Calculated properties

crystal, symmetry, system, theory, remark, result, lab value
InAlPSb, Pmm2, pressure: 3 GPa, hybrid DFT (HSE06), -, calculated smallest direct gap 0.983 eV, -
MgZn3Te4, P-4m2, -, PBEsol+U, -, calculated smallest direct gap 1.590 eV, "MgZn3Te4 (alloy, F-43m): band gap 2.4 eV (UV-vis-NIR transmittance)"
Mg3Hg2Se3Te2, Cm, -, hybrid DFT (HSE06), -, calculated smallest direct gap 1.180 eV; hole mass (harmonic mean over directions) 0.437 m_e, -
Fe2GaV, Fm-3m, -, DFT (r2SCAN), doubtful: the gap is so narrow that the bands may be crossed or inverted, calculated smallest direct gap 0.484 eV, -
Zr3GeO8, P-43m, -, GW (G₀W₀@LDA), -, calculated smallest direct gap 5.782 eV, -
MgBe5S2Te4, P3m1, "uniaxial [0001] strain of +3%, laterally clamped", DFT (r2SCAN), -, calculated smallest direct gap 1.301 eV, -
ZnGeO3, P-1, on the lattice of ZnTiO3, r2SCAN+D3(BJ), -, calculated smallest direct gap 2.681 eV, -
RbGaBr6, P1, -, revTPSS, -, calculated smallest direct gap 2.488 eV, -
YCuHfS4, Imma, cell parameters taken from ScCuHfS4, PBE0+SOC, -, calculated smallest direct gap 1.396 eV, -
Ca3SSe2, P-3m1, -, DD-RSH-CAM, -, calculated smallest direct gap 4.543 eV, -
hexagonal zinc metatitanate, -, "(0001) in-plane biaxial strain of +2.4%, no out-of-plane cell relaxation", HISS, -, calculated smallest direct gap 5.483 eV, unstrained ZnTiO3 (R-3): band gap 3.06 eV
β-silicon nitride, -, "uniaxial [0001] strain of +2%, laterally clamped", DFT (PBEsol), -, calculated smallest direct gap 4.109 eV, unstrained Si3N4 (Fd-3m): band gap 5.05 eV
SrCuAgGeS3Se, P1, -, DFT (LDA), -, calculated smallest direct gap 0.703 eV, -
ScSnSbTe4, R3m, +2% uniaxial deformation along [0001], HSEsol, -, calculated smallest direct gap 0.736 eV, -
cubic barium zirconate, -, +2% uniaxial deformation along [001], DFT (PBEsol), -, calculated smallest direct gap 3.289 eV, "unstrained BaZrO3 (cubic perovskite, Pm-3m): smallest direct gap 5.3 eV (Gamma-Gamma)"
AlBP2, P-4m2, -1% uniaxial strain along [110], hybrid DFT (HSE06), -, calculated smallest direct gap 1.521 eV, -
Cs2AuCl, Cmcm, +1.2% biaxial strain parallel to (001), DD-r2SCANH, -, calculated smallest direct gap 1.777 eV, -
CdI2-type tin diselenide, -, "+3% shear, axes [11-20] and [1-100]", DD-r2SCANH, -, calculated smallest direct gap 2.110 eV, "unstrained SnSe2 (CdI2 type, P-3m1): smallest direct gap 1.97 eV (single crystal, 77 K, allowed direct transitions, optical absorption edge)"
AuCd2AlS4, I-42m, -, DD-RSH-CAM, -, calculated smallest direct gap 2.281 eV, -
Ga4AlPAs4, R3m, -1.5% biaxial strain in the (0001) plane, DFT (r2SCAN), -, calculated smallest direct gap 1.345 eV, -
BaAlSnH, P3m1, -, PBEsol+D3(BJ), -, calculated smallest direct gap 1.242 eV, -
Ba2Sb2O5, P2_1/c, -, DFT (LDA), -, calculated smallest direct gap 1.498 eV, -
MgHgSe2, I-42d, -, DFT (PBEsol), -, calculated smallest direct gap 0.722 eV, -
RbIF6, R-3m, -, r2SCAN0, -, calculated smallest direct gap 6.253 eV, -
CaO2, Cmcm, -, WC, -, calculated smallest direct gap 2.895 eV, -
Na2HgSiS4, I-42m, cell parameters taken from Ag2HgSiS4, DFT (r2SCAN), -, calculated smallest direct gap 2.061 eV, -
CdS, P63mc, -, DFT (LDA), -, calculated smallest direct gap 0.842 eV, "CdS (sphalerite, F-43m): band gap 2.42 eV (298 K)"
Zr2TaNb5S12, P1, -, DFT (r2SCAN), -, calculated smallest direct gap 0.632 eV, -
Ti2CN4, P-3m1, -, hybrid DFT (HSE06), -, calculated smallest direct gap 2.707 eV; hole mass (harmonic mean over directions) 2.743 m_e, -
Cs2InScS4, P-3m1, cell parameters taken from Rb2InScS4, DFT (r2SCAN), -, calculated smallest direct gap 2.523 eV, -
MgGePAs, I2_12_12_1, cell parameters taken from MgSnPAs, DFT (r2SCAN), -, calculated smallest direct gap 0.992 eV, -
Ba2YAuO6, Fm-3m, -, hybrid DFT (HSE06), -, calculated smallest direct gap 3.343 eV, -